[DFT-PBE] orthorhombic Ti4HfN5 (Immm), at 16 GPa: lattice parameter a = 2.998 Å, b lattice parameter = 4.247 Å, c-axis lattice parameter = 15.00 Å, crystal density = 7.650 g cm⁻³, mean nearest-neighbour distance = 2.096 Å, shortest N–neighbor distance in the first coordination shell = 2.083 Å
[r2SCAN+D3(BJ)] MoSTe (R3m): lattice parameter a = 3.351 Å, c-axis lattice parameter = 19.65 Å, crystal density = 6.663 g cm⁻³, mean nearest-neighbour distance = 2.519 Å, shortest Mo–neighbor distance in the first coordination shell = 2.425 Å, longest Mo–X distance (X = first-shell neighbor) = 2.707 Å
[DFT (r2SCAN)] monoclinic Al3In5N8 (C2/m), +0.5% biaxial strain in the (010) plane: lattice parameter a = 11.00 Å, b lattice parameter = 6.275 Å, c-axis lattice parameter = 5.459 Å, crystal density = 7.163 g cm⁻³, mean nearest-neighbour distance = 2.169 Å, shortest N–neighbor distance in the first coordination shell = 2.113 Å
[DFT-PBEsol] rhombohedral Nb3Ta4C7 (R-3m): lattice parameter a = 3.142 Å, c-axis lattice parameter = 53.87 Å, crystal density = 11.75 g cm⁻³, mean nearest-neighbour distance = 2.215 Å, shortest C–neighbor distance in the first coordination shell = 2.207 Å, longest C–X distance (X = first-shell neighbor) = 2.234 Å
[DFT-PBEsol] monoclinic Si4C (C2/m): lattice parameter a = 11.74 Å, b lattice parameter = 3.606 Å, c-axis lattice parameter = 8.709 Å, crystal density = 2.569 g cm⁻³, mean nearest-neighbour distance = 2.063 Å, lattice angle β of the conventional cell = 119.3 deg
[DFT (r2SCAN)] Ga2InN3 (R3), +1.6% uniaxial strain along [0001]: lattice parameter a = 5.712 Å, c-axis lattice parameter = 16.41 Å, crystal density = 6.367 g cm⁻³, mean nearest-neighbour distance = 1.985 Å, shortest Ga–neighbor distance in the first coordination shell = 1.927 Å, longest Ga–X distance (X = first-shell neighbor) = 2.051 Å
[DFT (r2SCAN)] trigonal ZnMg2O3 (P-3m1), -1.2% biaxial strain in the (0001) plane: lattice parameter a = 2.956 Å, c-axis lattice parameter = 14.70 Å, crystal density = 4.838 g cm⁻³, mean nearest-neighbour distance = 2.092 Å, shortest O–neighbor distance in the first coordination shell = 2.081 Å, longest O–X distance (X = first-shell neighbor) = 2.125 Å
[DFT-PBE] monoclinic Al4AsPSb2 (Pm), at 1.5 GPa: lattice parameter a = 5.841 Å, b lattice parameter = 4.153 Å, c-axis lattice parameter = 8.336 Å, crystal density = 3.755 g cm⁻³, mean nearest-neighbour distance = 2.471 Å, shortest As–neighbor distance in the first coordination shell = 2.460 Å
[DFT-PBE] GeSi4 (R-3m): lattice parameter a = 3.903 Å, c-axis lattice parameter = 47.77 Å, crystal density = 2.924 g cm⁻³, mean nearest-neighbour distance = 2.373 Å, shortest Ge–neighbor distance in the first coordination shell = 2.400 Å, longest Ge–X distance (X = first-shell neighbor) = 2.484 Å
[DFT-PBEsol] cubic barium titanate (Pm-3m): lattice parameter a = 3.982 Å, crystal density = 6.133 g cm⁻³, mean nearest-neighbour distance = 2.156 Å, shortest Ti–neighbor distance in the first coordination shell = 1.991 Å, longest Ti–X distance (X = first-shell neighbor) = 1.991 Å [lab value: a = 4.018 Å (cubic perovskite, above 120 C), density = 6 g/cm³ (cubic perovskite, approximate)]
[PBE+U] orthorhombic GaCoO3 (Cmcm): lattice parameter a = 3.135 Å, b lattice parameter = 5.558 Å, c-axis lattice parameter = 12.04 Å
[DFT-PBEsol] orthorhombic AuK2As (Cmcm), +2% biaxial strain in the (001) plane: lattice parameter a = 10.11 Å, b lattice parameter = 7.697 Å, c-axis lattice parameter = 6.062 Å, crystal density = 4.929 g cm⁻³, mean nearest-neighbour distance = 2.957 Å, shortest Au–neighbor distance in the first coordination shell = 2.500 Å
[DFT-PBEsol] orthorhombic CoW2B2 (Immm): lattice parameter a = 3.164 Å, b lattice parameter = 4.529 Å, c-axis lattice parameter = 7.049 Å, crystal density = 14.74 g cm⁻³, mean nearest-neighbour distance = 2.093 Å, shortest B–neighbor distance in the first coordination shell = 1.878 Å [lab value: a = 3.177, b = 4.564, c = 7.075 Å (diffraction, on the paper's own axes)]
[DFT (r2SCAN)] cubic tantalum carbide: lattice parameter a = 4.462 Å, crystal density = 14.43 g cm⁻³, mean nearest-neighbour distance = 2.231 Å, minimum Ta–neighbor distance d_min = 2.231 Å [lab value: a = 4.454 Å (cubic), density = 14.65 g/cm³ (NaCl type, X-ray)]
[DFT-PBEsol] cubic InPt4Gd (F-43m): lattice parameter a = 7.555 Å, crystal density = 16.21 g cm⁻³, mean nearest-neighbour distance = 2.819 Å, shortest Gd–neighbor distance in the first coordination shell = 3.133 Å, longest Gd–X distance (X = first-shell neighbor) = 3.271 Å
[rev-vdW-DF2] monoclinic Pd2Se3S (Pc), at 1 GPa: lattice parameter a = 5.881 Å, b lattice parameter = 7.042 Å, c-axis lattice parameter = 5.807 Å, crystal density = 6.654 g cm⁻³, mean nearest-neighbour distance = 2.360 Å, shortest S–neighbor distance in the first coordination shell = 2.282 Å
[DFT-PBEsol] hexagonal FeB2 (iron diboride) (P6/mmm), +1.2% uniaxial strain along [0001]: lattice parameter a = 3.023 Å, c-axis lattice parameter = 2.688 Å, crystal density = 6.044 g cm⁻³, mean nearest-neighbour distance = 1.898 Å, shortest B–neighbor distance in the first coordination shell = 1.746 Å, longest B–X distance (X = first-shell neighbor) = 1.746 Å [lab value: unstrained FeB2 (P6/mmm): a = 3.045, c = 3.035 Å (diffraction)]
[DFT (LDA)] hexagonal SnNaP (P63mc): lattice parameter a = 3.828 Å, c-axis lattice parameter = 11.39 Å, crystal density = 3.969 g cm⁻³, mean nearest-neighbour distance = 2.681 Å [lab value: a = 3.882, c = 11.68 Å (298 K, powder XRD)]
[DFT-PBEsol] rhombohedral Pb2ZrTiO6 (PZT 50/50) (R3m), +0.8% biaxial strain in the (0001) plane: lattice parameter a = 5.753 Å, c-axis lattice parameter = 14.08 Å, crystal density = 8.019 g cm⁻³, mean nearest-neighbour distance = 2.060 Å, shortest O–neighbor distance in the first coordination shell = 1.895 Å, longest O–X distance (X = first-shell neighbor) = 2.072 Å
[DFT-PBE] monoclinic VAlZn4O8 (P2/m), +2.4% uniaxial strain along [001]: lattice parameter a = 5.221 Å, b lattice parameter = 2.965 Å, c-axis lattice parameter = 9.653 Å, crystal density = 5.211 g cm⁻³, mean nearest-neighbour distance = 1.912 Å, shortest Al–neighbor distance in the first coordination shell = 1.946 Å
[DFT-PBEsol] cubic Ni2MnSi (Fm-3m): lattice parameter a = 5.621 Å, crystal density = 7.495 g cm⁻³, mean nearest-neighbour distance = 2.434 Å
[rev-vdW-DF2] WMoTe4 (P-6m2): lattice parameter a = 3.535 Å, c-axis lattice parameter = 14.09 Å, crystal density = 8.606 g cm⁻³, mean nearest-neighbour distance = 2.734 Å, shortest Mo–neighbor distance in the first coordination shell = 2.731 Å, longest Mo–X distance (X = first-shell neighbor) = 2.731 Å
[DFT (r2SCAN)] monoclinic Cu2AgGe (Pm), -3% uniaxial strain along [010]: lattice parameter a = 4.729 Å, b lattice parameter = 4.110 Å, c-axis lattice parameter = 5.866 Å, crystal density = 8.966 g cm⁻³, mean nearest-neighbour distance = 2.548 Å, shortest Ge–neighbor distance in the first coordination shell = 2.484 Å
[DFT (r2SCAN)] trigonal Nb2TiCN2 (P3m1): lattice parameter a = 3.083 Å, c-axis lattice parameter = 7.684 Å, crystal density = 7.185 g cm⁻³, mean nearest-neighbour distance = 2.178 Å